Computed values

According to HSE06 hybrid DFT, tetragonal manganese cadmium germanide Mn$_{2}$CdGe in I4mm has a calculated electronic band gap of 0.00 eV.

At the HSEsol level, orthorhombic Zr$_{2}$Nb$_{2}$CN$_{3}$ in Cmmm shows a calculated electronic band gap of 0.00 eV.

According to HSE06 hybrid DFT, orthorhombic MnCoPtNi intermetallic in Pmmm (biaxially strained by -1.5% in the (001) plane) has a calculated electronic band gap of 0.00 eV.

According to HSE06+D3(BJ), rhombohedral aluminum telluride AlTe in R$\bar{3}$m has a calculated electronic band gap of 1.60 eV.

When Si0.5Ge0.5 (alloy, amorphous) is measured, the optical gap is 1.45 eV (film, hydrogenated a-Si,Ge:H, about 50 at.% Ge, glow discharge, Tauc plot). At the GFN1-xTB (tight binding) level, trigonal ordered Si$_{0.5}$Ge$_{0.5}$ in P$\bar{3}$m1 shows a calculated electronic band gap of 0.00 eV.

According to PBEsol+D3, tetragonal barium magnesium oxide BaMgO$_{2}$ in P4/nmm has a calculated electronic band gap of 2.70 eV.

At the M05 level, tetragonal ordered MgS$_{0.5}$Se$_{0.5}$ in P$\bar{4}$m2 (biaxially strained by +1% in the (100) plane) shows a calculated electronic band gap of 5.19 eV.

In experiments on unstrained SiC (phase not stated), the band gap is 2.86 eV (single crystal, 300 K, optical absorption). According to HSE06 hybrid DFT, SiC in P42/mnm (-3% uniaxial strain along [100], other dimensions held) has a calculated electronic band gap of 3.00 eV.

At the HSE12 level, tetragonal Pt$_{2}$AuAl intermetallic in P4/mmm shows a calculated electronic band gap of 0.00 eV.

Experiment gives unstrained WP2 (Cmc21) a band gap of 0 eV (a metal, no gap). At the HSEsol level, monoclinic WP$_{2}$ (-1.5% uniaxial deformation along [100]) shows a calculated electronic band gap of 0.00 eV.

Experimentally, In0.5Al0.5N (alloy, wurtzite, P63mc) has an optical gap of 2.56 eV (film, sputtered on sapphire, degenerate n-type 10^20-10^21 cm-3, Burstein-Moss shifted). According to HSE03, orthorhombic ordered In$_{0.5}$Al$_{0.5}$N in Pmc2$_{1}$ has a calculated electronic band gap of 2.29 eV.

According to DFT-LDA, rhombohedral yttrium gallium fluoride YGaF$_{6}$ in R$\bar{3}$ (fixed InGaF$_{6}$ cell) has a calculated electronic band gap of 6.69 eV.

According to DD-RSH-CAM, trigonal ordered Sc$_{0.25}$Ga$_{0.5}$Al$_{0.25}$N in P3m1 (biaxially strained by -4.5% in the (0001) plane) has a calculated electronic band gap of 4.14 eV.

According to r²SCAN+rVV10, tetragonal scandium niobium germanide ScNbGe in P4/nmm has a calculated electronic band gap of 0.00 eV.

According to HSE06 hybrid DFT, trigonal lutetium aluminum silicide LuAl$_{2}$Si$_{2}$ in P$\bar{3}$m1 (biaxially strained by -0.8% in the (0001) plane) has a calculated electronic band gap of 0.00 eV.

At the GW (G0W0@r²SCAN) level, tetragonal NaIn$_{2}$ClBr$_{2}$ in I4/mmm shows a calculated electronic band gap of 3.05 eV.

According to LDA (VWN)+SOC, orthorhombic potassium sodium hydride KNa$_{2}$H$_{3}$ in Immm has a calculated electronic band gap of 2.75 eV.

According to DFT (PBEsol), orthorhombic Au$_{2}$Ag$_{3}$ intermetallic in Immm has a calculated electronic band gap of 0.00 eV.

At the HSE06 hybrid DFT level, orthorhombic Sr$_{2}$CuZn intermetallic in Amm2 (fixed Sr$_{2}$IrZn cell) shows a calculated electronic band gap of 0.00 eV.

At the HSE06 hybrid DFT level, MgPd2Cu in Fm-3m shows a calculated electronic band gap of 0.00 eV.

According to HSE06 hybrid DFT, trigonal titanium tantalum aluminum carbide Ti$_{5}$TaAl$_{2}$C$_{4}$ in P3m1 has a calculated electronic band gap of 0.00 eV.

At the AM05+SOC level, rhombohedral ordered FeAl$_{0.5}$Ga$_{1.5}$O$_{4}$ in R$\bar{3}$m (remark: not the ground state) shows a calculated electronic band gap of 0.00 eV.

At the HSE06 hybrid DFT level, LaYCdZn in P4mm shows a calculated electronic band gap of 0.00 eV.

According to GW (G0W0@HSE06), HfSn3Se8 in P-3m1 has a calculated electronic band gap of 0.99 eV.

According to HSE06 hybrid DFT, orthorhombic Cu$_{2}$GeTe$_{3}$ in Imm2 (biaxially strained by -2% in the (010) plane) has a calculated electronic band gap of 0.00 eV.

In the lab, unstrained CdAs2 (tetragonal, I4122) shows a band gap of 1.0 eV. According to DFT (PBEsol), tetragonal cadmium arsenide CdAs$_{2}$ in I4$_{1}$22 (-0.75% uniaxial deformation along [110]) has a calculated electronic band gap of 0.22 eV.

At the MS-PBEl level, tetragonal palladium iridium germanide PdIrGe in P4/nmm shows a calculated electronic band gap of 0.00 eV.

At the evGW0@r²SCAN level, trigonal CaAl$_{2}$Si$_{2}$O$_{8}$ in P$\bar{3}$ shows a calculated electronic band gap of 8.38 eV.

At the HSE06+D3 level, orthorhombic SiSSe in Ima2 (biaxially strained by +1% in the (010) plane) shows a calculated electronic band gap of 3.50 eV.

When Cu2ZnSnSe4 (kesterite, I-4) is measured, the band gap is 1.0 eV (approximate value). At the HSE06 hybrid DFT level, stannite-type Cu$_{2}$ZnSnSe$_{4}$ shows a calculated electronic band gap of 0.61 eV.

At the r²SCAN0 level, rhombohedral Cd$_{4}$Zn$_{3}$S$_{6}$Se in R3m (at 4 GPa) shows a calculated electronic band gap of 2.83 eV.

According to AM05, tetragonal VAgZn$_{2}$ intermetallic in P4/mmm (fixed VAgAl$_{2}$ cell) has a calculated electronic band gap of 0.00 eV.